A Cd substitutional on La (CdLa) in hexagonal lanthanum oxysulphide (1 in 12) was studied in optB86b-vdW, where its calculated largest eigenvalue gap in the neighborhood of the Fermi level equals 2.924 eV and its calculated energy of the lowest unoccupied state relative to the highest occupied state equals 0.000 eV. A neutral Li vacancy in a sheet of LiOH (24-atom cell) was studied in r2SCAN, where its M<sub>tot</sub> per cell equals 1 μ_B and its highest spin moment of any atom equals 0.085 μ_B. Within HSE06@PBE, Pb<sub>2</sub>BiLiO<sub>6</sub> (R3) is found to have a calculated largest eigenvalue gap in the neighborhood of the Fermi level of 1.424 eV and a calculated energy of the lowest unoccupied state relative to the highest occupied state of 1.424 eV. A sheet of AlGa5Se6 was studied in vdW-DF-cx, where its calculated largest eigenvalue gap in the neighborhood of the Fermi level equals 2.041 eV and its calculated energy of the lowest unoccupied state relative to the highest occupied state equals 2.041 eV. Within MACE-MPA-0 (machine-learned potential), a sheet of InSe is found to have an in-plane ⟨Y<sub>2D</sub>⟩ of 47.34 N/m. Within LDA, a neutral N vacancy (VN) (site 8 of 8) in ordered Sn<sub>0.5</sub>GeSi<sub>1.5</sub>N<sub>4</sub> (Pm) (28-atom cell, from the pure elements) (remark: doubtful: it includes the strain energy of another functional's geometry) is found to have a defect formation enthalpy ΔH<sub>f</sub> of 5.81 eV. A neutral Li vacancy (VLi) (site 1 of 2) in lithium orthogermanate (Cmcm) (36-atom cell, from the pure elements) was studied in AM05 (remark: doubtful: it includes the strain energy of another functional's geometry), where its defect formation enthalpy ΔH<sub>f</sub> equals 4.27 eV. tetragonal zirconium oxide(100) surface (5.4 Å film) was studied in PBE0@PBE, where its valence band maximum below the vacuum level equals 6.52 eV. SnGeSb<sub>2</sub>TeSe<sub>4</sub> (Cm) was studied in MACE-MPA-0 (machine-learned potential) (remark: doubtful: the cell and its end members may not have kept one structure), where its enthalpy of mixing ΔH<sub>mix</sub> from the Cm end members SnGeSb<sub>2</sub>Te<sub>5</sub> and SnGeSb<sub>2</sub>Se<sub>5</sub> equals 11.77 meV/atom. Within LDA, a sheet of TiS2 (P-3m1) (1 layer) is found to have an electron work function of 5.85 eV. ordered Al<sub>0.8</sub>Ga<sub>0.2</sub>N (R3m) was studied in r2SCANh, where its calculated largest eigenvalue gap in the neighborhood of the Fermi level equals 4.163 eV and its calculated energy of the lowest unoccupied state relative to the highest occupied state equals 4.163 eV. Within PBEsol, ilmenite-type zinc metatitanate (R-3) is found to have a heat of formation of -2.46 eV/atom. In experiments on ZnTiO3 (R-3), the formation enthalpy is -309.1 kcal/mol (298 K). ilmenite sodium metaniobate was studied in PBEsol, where its volume equals 12.8 Å3/atom. In experiments on it, the volume is 12.83 Å³/atom (diffraction). A Bi substitutional on Ti (BiTi) (site 1 of 2) in ordered Zr<sub>0.25</sub>Ti<sub>0.75</sub>O<sub>2</sub> (Cmmm) (1 in 6) was studied in PBE (remark: doubtful), where its calculated largest eigenvalue gap in the neighborhood of the Fermi level equals 0.568 eV. tantalum(V) oxide(010) surface (Cmmm) (12.9 Å film) was studied in r2SCAN+rVV10, where its E<sub>vac</sub> − E<sub>CBM</sub> equals 4.49 eV. When Ta2O5 (phase not stated) is measured, the electron affinity is 3.3 eV. Within PBE, a neutral As vacancy (VAs) (next to 4 Ga) in Ga<sub>2</sub>InNAs<sub>2</sub> (P3m1) (24-atom cell, from the pure elements) (remark: doubtful: it includes the strain energy of another functional's geometry) is found to have a defect formation enthalpy ΔH<sub>f</sub> of 2.07 eV. A nanosheet of ordered SnS<sub>0.5</sub>Se<sub>0.5</sub> (Amm2) (1 layer) was studied in HSE06@PBE (remark: doubtful), where its calculated electronic band gap equals 1.53 eV. Within HSE06, a sheet of GeC is found to have a calculated electronic band gap of 2.87 eV. Within PBE+D3(BJ), a Ga substitutional on Sn (GaSn) in SnZrSe<sub>4</sub> (P-3m1) (1 in 4) (remark: doubtful: the moment doesn't fit the electron count, so bands are partly filled on this k-mesh) is found to have a M<sub>tot</sub> per cell of 0.622 μ_B and a highest spin moment of any atom of 0.045 μ_B. Within PBEsol, the (001) surface of Co (Fm-3m) (3.5 Å film) is found to have a surface energy σ of 2.91 J m⁻². In the lab, Co (Fm-3m) shows a mean surface energy of 2.282 J/m² (high temperature, near melting point). Within PBEsol, CrLiS<sub>2</sub> (C2/m) is found to have a highest spin moment of any atom of 2.656 μ_B. Experiment gives CrLiS2 (P-3m1) an ordered moment of 2.26 μB (powder, for Cr, neutron diffraction). A nanosheet of indium monoiodide (Cmcm) (1 layer) was studied in LDA, where its E<sub>vac</sub> − E<sub>CBM</sub> equals 2.86 eV. A neutral B-on-P antisite in B6N5P (R3) (48-atom cell, from the pure elements) was studied in r2SCAN, where its defect formation enthalpy ΔH<sub>f</sub> equals 1.96 eV. Within PBEsol, InGaAsBi(11-20) surface (R3m) (8.8 Å film) is found to have an E<sub>vac</sub> − E<sub>CBM</sub> of 3.88 eV.